formula  symmetry  system  method  remark  result  measured
SiGe  P6_3mc  neutral Vac_Ge (site 1 of 3), 36-atom cell  DFT-r2SCAN  -  average outward movement of the atoms coordinating the defect site -0.217 Å; largest displacement magnitude among host-lattice atoms 0.275 Å  -
CoTeO3  Pnma  (100) surface, 12.0 Å film  DFT-HSE06  not the ground state  highest spin magnetic moment among all atomic sites 2.711 μB  -
SnW2TaS8  -  P_S (next to 3 W) in a sheet, 1 in 32  SevenNet-0 (machine-learned potential)  -  substitution energy E_sub 0.7 eV  -
MnCuCs2Cl6 (100) surface  I4/mmm  3.6 Å film  r²SCAN+rVV10  doubtful: it includes the strain energy of another functional's geometry  surface energy σ 0.3 J/m2  -
FeCo2Ga  Fm-3m  Sc substituting for Fe, 1 in 8  optPBE-vdW  -  electronic DOS in a window of about ±0.4 eV centered on the Fermi energy 0.487 states/eV per atom; spin polarisation near the Fermi level -2.60 %; net spin magnetic moment per cell 35.02 μB; highest spin magnetic moment among all atomic sites 2.741 μB  -
InFe7N2  Fm-3m  Zn_In, 1 in 4  DFT-r2SCAN  -  unit-cell parameter a 7.668 Å; average distance from the dopant site to its 12 nearest neighbors 2.673 Å; relative change in mean atomic volume -0.867 %  -
AlZnCu4 (010) surface  C2/m  7.0 Å film  MACE-MPA-0 (machine-learned potential)  -  surface energy σ 1.4 J/m2  -
Tl2HgSiTe4  I-42m  neutral Si vacancy, 32-atom cell, from the pure elements  mBEEF  doubtful: it includes the strain energy of another functional's geometry  energy of formation 1.5 eV  -
FePO4  C2  Ge_P, 1 in 4  DFT-PBEsol  -  unit-cell parameter a 7.423 Å; cell parameter along the b axis 7.476 Å; lattice parameter c 5.264 Å; average distance from the dopant site to its 4 nearest neighbors 1.757 Å; relative change in mean atomic volume 0.325 %  -
Pd5Ir (11-20) surface  P-6m2  6.8 Å film  vdW-DF3-opt2  doubtful: it includes the strain energy of another functional's geometry  surface energy σ 2.1 J/m2  -
ScNbSi  P4/nmm  (100) surface, 7.7 Å film  PET-OMAD-S (machine-learned potential)  -  surface energy σ 2.0 J/m2  -
SnFeMn2  F-43m  -  PET-OMat-S (machine-learned potential)  -  lowest optical-branch frequency at the BZ center (negative for an imaginary mode) 189.6 cm^-1  -
Al2ZnTa  P4/mmm  neutral Ta_Al, 32-atom cell  DFT-PBEsol  -  electronic DOS in a window of about ±0.4 eV centered on the Fermi energy 0.411 states/eV per atom  -
Ru2Ba3NaO9  P-3m1  Cs_Ba (site 1 of 2), 1 in 6  r²SCAN+SOC  -  electronic DOS in a window of about ±0.4 eV centered on the Fermi energy 0.598 states/eV per atom  -
PtLaAs  P6_3/mmc  Al_As, 1 in 12  rev-vdW-DF2  doubtful: it includes the strain energy of another functional's geometry  substitution energy E_sub 0.9 eV  -
Pt2RhMg3  P-3m1  Cd_Mg (next to 4 Pt and 4 Rh), 1 in 24  DFT-r2SCAN  -  electronic DOS in a window of about ±0.4 eV centered on the Fermi energy 0.231 states/eV per atom  -
SnAgSb  F-43m  neutral H_i, 24-atom cell, from the pure elements  WC  -  energy of formation 0.9 eV  -
Zn7MgS4Se4  P3m1  neutral Li_i, 48-atom cell  DFT-HSE06  doubtful  net spin magnetic moment per cell 0.000 μB; highest spin magnetic moment among all atomic sites 0.000 μB  -
HfScN2 (11-20) surface  R-3m  7.9 Å film  DFT-PBEsol  -  work function Φ 2.6 eV  -
ZnHgCdSe3  Cm  -  PET-OMat-S (machine-learned potential)  -  lowest optical-branch frequency at the BZ center (negative for an imaginary mode) 30.52 cm^-1  -
A15 SnMo3  -  -  DFT-r2SCAN  -  unit-cell parameter a 5.093 Å  a = 5.094 Å
TaNi3  P63/mmc  neutral Ta vacancy, 24-atom cell  DFT-r2SCAN  -  electronic DOS in a window of about ±0.4 eV centered on the Fermi energy 0.471 states/eV per atom  -
GaAg2BaGe (100) surface  P4/nmm  9.1 Å film  DFT-HSE06  -  calculated band-gap energy 0.0 eV  -
Ir3MoZr4  I4/mmm  Ru_Ir (site 2 of 2), 1 in 12  DFT-r2SCAN  -  electronic DOS in a window of about ±0.4 eV centered on the Fermi energy 0.428 states/eV per atom  -
Al3PdSc3Si2  P31m  -  DFT-HSE06  -  electronic DOS in a window of about ±0.4 eV centered on the Fermi energy 0.330 states/eV per atom  -
AuLaS2  C2/m  -  r²SCAN+D3(BJ)  doubtful  m_h* (harmonic average over directions) 0.966 mₑ  -
BiSbTe  Pnma  neutral Vac_Bi, 24-atom cell, from the pure elements  DFT-r2SCAN  -  energy of formation 1.4 eV  -
AlPt2Sc3  C2/m  -  DFT-HSE06  -  electronic DOS in a window of about ±0.4 eV centered on the Fermi energy 0.484 states/eV per atom  -
Sn2HfSiO8  Immm  -  DFT-HSE06  doubtful: it includes the strain energy of another functional's geometry  E_mix (ref. Sn3SiO8 and Hf3SiO8, both Immm) 12.03 meV per atom  -
Mn2Cr3AlS8  R-3m  -  DFT-HSE06  -  calculated widest DOS gap near the Fermi level E_F 1.822 eV; calculated energy separation between the highest filled and lowest empty states 1.822 eV; highest spin magnetic moment among all atomic sites 4.391 μB  -
SrAuAs  P-6m2  (11-20) surface, 11.0 Å film  DFT-r2SCAN  -  surface energy σ 0.8 J/m2  -
CaNb2Ir2  I4/mmm  Pd substituting for Ir, 1 in 10  vdW-DF-cx  -  electronic DOS in a window of about ±0.4 eV centered on the Fermi energy 0.579 states/eV per atom  -